| formula | symmetry | system | measured | method | calculated band gap [eV] |
|---|---|---|---|---|---|
| InPO4 | Cmmm | - | InPO4 (orthorhombic, Cmcm): band gap 4.5 eV | TASK | 2.91 |
| AgAl4Au4Sr2Zn | C2/m | at 1 GPa | - | hybrid DFT (HSE06) | 0.00 |
| VW | Fd-3m | +0.75% biaxial strain in the (111) plane | - | hybrid DFT (HSE06) | 0.00 |
| Fr2Ga2OSb2 | C2/m | - | - | r2SCAN+D3(BJ)-ATM | 0.54 |
| Au3NbV2 | P4/mmm | - | - | hybrid DFT (HSE06) | 0.00 |
| KO3Sn | P4mm | - | - | hybrid DFT (HSE06) | 0.00 |
| HfNb2O4 | I4_1/amd | on the lattice of HfV2O4 | - | DFT (LDA) | 0.00 |
| CsCl-type AlRu | - | -3% uniaxial strain along [111] | unstrained AlRu (Pm-3m): band gap 0 eV (metallic, no gap) | DFT (r2SCAN) | 0.00 |
| zinc blende SZn | F-43m | -2% biaxial strain in the (110) plane | unstrained SZn (β, F-43m): band gap 3.6 eV (0 K) | DD-PBE0 | 3.40 |
| Zn2AlBiO6 | R3 | - | - | hybrid DFT (HSE06) | 2.49 |
| InPdPt | C2/m | +5.4% shear strain between [010] and [001] | - | v2-sregTM | 0.00 |
| AuIr4Lu | F-43m | - | - | optB86b-vdW+SOC | 0.00 |
| Mo4NbTa | Cmmm | +4.5% shear strain between [100] and [001] | - | hybrid DFT (HSE06) | 0.00 |
| C3TaTi5 | R3 | - | - | hybrid DFT (HSE06) | 0.00 |
| O3PbZr | P2_1/m | at 8 GPa | - | DFT (PBEsol) | 2.64 |
| PtIrAl2 | I-4m2 | - | - | hybrid DFT (HSE06) | 0.00 |